DFT results

Mg$_{3}$Cd (space group No. 194) / revPBE+D3 / longitudinal sound velocity: 4.74 km/s / transverse sound speed c$_{T}$: 2.73 km/s / θ$_{D}$: 331 K; vs lab value: Debye temperature 290 K
rutile CrO$_{2}$ / r2SCAN+D4 / net magnetic moment μ: 0.67 Bohr magnetons per atom; vs lab value: saturation moment per atom 0.677 μB
zircon-type DyVO$_{4}$, r2SCAN-optimized structure / CAM-B3LYP (remark: 4f levels left out) / computed VBM–CBM gap: 7.63 eV; vs lab value: band gap 3.72 eV (powder, diffuse reflectance)
AgPd(IO$_{3}$)$_{3}$ (space group No. 2), r2SCAN-optimized structure / CAM-B3LYP / computed minimum direct band gap: 6.62 eV
antifluorite Li$_{2}$Te / RPBE / average volume per atom: 24.0 Å³/atom; vs lab value: volume 22.93 Å³/atom (diffraction)
Cr$_{23}$C$_{6}$ (space group No. 225) / rVV10 / net magnetic moment μ: 0.00 Bohr magnetons per atom
CaMn$_{2}$O$_{4}$ (space group No. 57) / PBE0 / spin magnetic moment of Mn: 3.26 μ_B; vs lab value: ordered moment 3.6 μB (orthorhombic, for Mn, 4.2 K)
KVO3 (space group Pbcm) / r2SCAN+D3 / lattice constant a: 5.129 Å / unit-cell parameter b: 10.587 Å / lattice parameter c: 5.622 Å; vs lab value: a = 5.176, b = 10.794, c = 5.68 Å (diffraction, on the paper's own axes)
L12 ScRh$_{3}$ / DFT-HSE06 / average volume per atom: 14.6 Å³/atom; vs lab value: volume 14.81 Å³/atom (diffraction)
NaInSe$_{2}$ (space group No. 166) / MS2 / ΔE$_{f}$: -0.84 eV per atom
filled skutterudite LaRu$_{4}$P$_{12}$ / optB88-vdW / ΔE$_{f}$: -0.69 eV per atom
NaSc(SeO3)2 (space group #62) / rev-vdW-DF2 / lattice constant a: 12.700 Å / unit-cell parameter b: 5.536 Å / lattice parameter c: 8.184 Å; vs lab value: a = 12.807, b = 5.465, c = 8.141 Å (298 K, diffraction, on the paper's own axes)
matlockite-type BaClF / r2SCAN0 / rigidity modulus μ of the isotropic aggregate: 21.5 GPa / polycrystalline Young's modulus E: 56.1 GPa / aggregate Poisson's ratio: 0.305 / C$_{11}$: 79.5 GPa / C$_{12}$: 26.2 GPa / C$_{13}$: 38.0 GPa; vs lab value: C11 71.9 GPa (sound velocities), C12 28.2 GPa (sound velocities), C13 31.9 GPa (sound velocities)
ZrSe3 (space group P21/m) / DFT-PBEsol / lattice constant a: 5.350 Å / unit-cell parameter b: 3.721 Å / lattice parameter c: 9.501 Å / unit-cell angle β: 97.33 deg; vs lab value: a = 5.415, b = 3.753 Å (monoclinic quasi-1D ZrSe3, 300 K, powder XRD, on the paper's own axes)
orthorhombic PtSi / DFT-HSE06 / ΔE$_{f}$: -0.77 eV per atom; vs lab value: formation enthalpy -120 kJ/mol (298.15 K)
NbN (space group Fm-3m) / HSE06+D3 / lattice constant a: 4.336 Å; vs lab value: a = 4.388 Å (fcc)
Ag8SnSe6 (space group Pmn21) / r2SCAN+D4 (remark: it relaxed far from the starting structure) / ΔE$_{f}$: -0.20 eV per atom; vs lab value: formation enthalpy -320.4 kJ/mol (EMF with Ag4RbI5 solid electrolyte)
green phase BaY$_{2}$CuO$_{5}$ / revPBE+D3 / average volume per atom: 13.7 Å³/atom; vs lab value: volume 13.65 Å³/atom (diffraction)
LiF / MS2 / rigidity modulus μ of the isotropic aggregate: 55.2 GPa / polycrystalline Young's modulus E: 134 GPa / aggregate Poisson's ratio: 0.213 / C$_{11}$: 134 GPa / C$_{12}$: 49.6 GPa / C$_{13}$: 49.6 GPa; vs lab value: shear modulus 45 GPa, Young's modulus 110 GPa, Poisson's ratio 0.225, C11 113.97 GPa (NaCl type, single crystal, 298 K), C12 46 GPa (cubic, single crystal, 298 K)
sursassite Mn$_{2}$Al$_{3}$Si$_{3}$O$_{11}$(OH)$_{3}$ / LAK / ΔE$_{f}$: -2.62 eV per atom
Cs$_{2}$CdGe$_{3}$Se$_{8}$ (space group No. 19) / DFT-r2SCAN / ΔE$_{f}$: -0.75 eV per atom
half-Heusler LiCdP (space group No. 216) / r2SCANh / average volume per atom: 18.8 Å³/atom
spinel Sn$_{3}$N$_{4}$ / DFT-HSE06 / bulk modulus B: 197 GPa; vs lab value: bulk modulus 158 GPa (powder, high-pressure X-ray diffraction in argon)
rocksalt EuTe / r2SCAN+rVV10, at 300 K with vibrations / average volume per atom: 34.9 Å³/atom; vs lab value: volume 35.68 Å³/atom (diffraction)
gamma-CuBr / r2SCAN0 / optical permittivity ε$_{opt}$: 3.96; vs lab value: electronic permittivity 4.08 (zincblende)
Mn3Ta2O8 (space group I41/a) / DFT (LDA) / ΔE$_{f}$: -2.29 eV per atom
hexagonal close-packed Tl / r2SCAN+D3 / rigidity modulus μ of the isotropic aggregate: 6.43 GPa / polycrystalline Young's modulus E: 18.2 GPa / aggregate Poisson's ratio: 0.414 / C$_{11}$: 40.5 GPa / C$_{12}$: 33.3 GPa / C$_{13}$: 29.0 GPa; vs lab value: shear modulus 2.67 GPa, Young's modulus 8.1 GPa (hexagonal), Poisson's ratio 0.454 (hcp), C11 41.9 GPa (α-Tl, hcp), C12 36.6 GPa (hexagonal, single crystal, 298 K), C13 29 GPa (single crystal, 300 K)
Eu$_{3}$Fe$_{5}$O$_{12}$ garnet / DFT-r2SCAN / spin magnetic moment of Eu: 6.02 μ_B / spin magnetic moment of Fe: 3.78 μ_B
L21 Co$_{2}$TiAl / vdW-DF2 / net magnetic moment μ: 0.25 Bohr magnetons per atom; vs lab value: saturation moment per atom 0.185 μB
W / DFT-PBEsol / C$_{33}$: 554 GPa / C$_{44}$: 151 GPa / C$_{66}$: 151 GPa; vs lab value: C44 151 GPa (bcc, single crystal, 298 K)
Ce7Ni3 (space group P63mc) / AM05 / lattice constant a: 9.305 Å / lattice parameter c: 5.869 Å
CoP3 (space group Im-3), on the r2SCAN structure / RPA / atomization energy per atom: 4.04 eV per atom